KAg9Zn2 (space group I41/amd) by DFT-r2SCAN → formation energy from the elements 0.00 eV atom⁻¹
monoclinic Ta<sub>3</sub>O<sub>6</sub>N (space group Cm) by r2SCAN+rVV10 → formation energy from the elements -2.83 eV atom⁻¹
monoclinic Ge(TeO<sub>3</sub>)<sub>2</sub> (space group P2<sub>1</sub>/c) by r2SCAN+rVV10 → formation energy from the elements -1.37 eV atom⁻¹
YCu3Te3 (space group R-3) by r2SCAN+rVV10 → formation energy from the elements -0.60 eV atom⁻¹
orthorhombic cesium cobalt oxide CsCo<sub>3</sub>O<sub>6</sub> (space group Cmcm) by DFT-r2SCAN → formation energy from the elements -1.38 eV atom⁻¹
Nb4W5 (space group I4/mmm) by DFT-r2SCAN → formation energy from the elements -0.04 eV atom⁻¹
KLaSiSe4 (space group P21) by r2SCAN+rVV10 → formation energy from the elements -1.50 eV atom⁻¹
trigonal Sb<sub>2</sub>Se (space group P-3m1) by r2SCAN+D4 → formation energy from the elements -0.14 eV atom⁻¹
hexagonal intermetallic Ba<sub>5</sub>In<sub>2</sub>Al<sub>3</sub>Sn (space group P-6m2) by DFT-r2SCAN → formation energy from the elements -0.53 eV atom⁻¹
cubic barium tantalum oxide Ba<sub>3</sub>Ta<sub>4</sub>O<sub>12</sub> (space group Im-3m) by DFT-HSE06 → formation energy from the elements -3.01 eV atom⁻¹
tetragonal Ca<sub>2</sub>Ti<sub>2</sub>O<sub>5</sub>Br<sub>2</sub> (space group I4/mmm) by r2SCAN+rVV10 → formation energy from the elements -3.14 eV atom⁻¹
monoclinic yttrium zirconium nitride YZr<sub>5</sub>N<sub>6</sub> (space group C2/m) by r2SCAN+rVV10 → formation energy from the elements -2.02 eV atom⁻¹
monoclinic copper niobium telluride CuNbTe<sub>2</sub> (space group P2<sub>1</sub>/m) by r2SCAN+rVV10 → formation energy from the elements -0.41 eV atom⁻¹
tetragonal Ag<sub>2</sub>CdGeSe<sub>4</sub> (space group I-4) by r2SCAN+rVV10 → formation energy from the elements -0.34 eV atom⁻¹
rock-salt ScP by r2SCAN+rVV10 → formation energy from the elements -1.71 eV atom⁻¹ [measured: formation enthalpy -343 kJ/mol (298 K, Knudsen effusion at 1767-2209 K)]
Zn4BeS5 (space group I-4m2) by DFT-HSE06 → formation energy from the elements -0.99 eV atom⁻¹
antiperovskite Sr<sub>3</sub>BiN by DFT-r2SCAN → formation energy from the elements -1.07 eV atom⁻¹
triclinic ordered Hf<sub>0.125</sub>Zr<sub>0.875</sub>O<sub>2</sub> (space group P1) by DFT-r2SCAN → formation energy from the elements -3.73 eV atom⁻¹
beta-FeSe (space group P4/nmm) by r2SCAN+rVV10 → formation energy from the elements -0.38 eV atom⁻¹ [measured: formation enthalpy -75.3 kJ/mol (298 K)]
monoclinic calcium vanadium fluoride CaVF<sub>5</sub> (space group C2/c) by DFT-r2SCAN → formation energy from the elements -3.69 eV atom⁻¹
monoclinic zinc molybdenum oxide ZnMo<sub>8</sub>O<sub>10</sub> (space group Cc) by r2SCAN+U → formation energy from the elements -1.42 eV atom⁻¹
orthorhombic tantalum niobium boride TaNbB (space group Cmcm) by DFT-r2SCAN → formation energy from the elements -0.58 eV atom⁻¹
GdMg2Sn (space group P4/mmm) by DFT-r2SCAN → formation energy from the elements -0.45 eV atom⁻¹
trigonal Pt<sub>2</sub>As<sub>2</sub>N (space group P-3m1) by DFT-r2SCAN → formation energy from the elements 0.03 eV atom⁻¹
tetragonal KNaSmNbO<sub>5</sub> (space group P4/nmm) by DFT-r2SCAN → formation energy from the elements -2.93 eV atom⁻¹
rhombohedral ordered LaGa<sub>0.9375</sub>Al<sub>0.0625</sub>O<sub>3</sub> (space group R-3) by DFT-HSE06 → formation energy from the elements -2.83 eV atom⁻¹
monoclinic MoGa<sub>31</sub>Sb<sub>24</sub>As<sub>8</sub> (space group Cm) by r2SCAN+rVV10 → formation energy from the elements -0.21 eV atom⁻¹
tetragonal lead copper indium sulfide PbCu<sub>7</sub>In<sub>8</sub>S<sub>16</sub> (space group I-4) by r2SCANh → formation energy from the elements -0.61 eV atom⁻¹
trigonal manganese iron silicide MnFeSi (space group P3m1) by DFT-r2SCAN → formation energy from the elements -0.21 eV atom⁻¹
PbCuO2 (space group Imma) by DFT-r2SCAN → formation energy from the elements -0.97 eV atom⁻¹
tetragonal intermetallic Mn<sub>3</sub>Al (space group I4/mmm) by DFT-r2SCAN → formation energy from the elements -0.19 eV atom⁻¹
orthorhombic magnesium cadmium sulfide Mg<sub>2</sub>CdS<sub>3</sub> (space group Fdd2) by r2SCANh → formation energy from the elements -1.40 eV atom⁻¹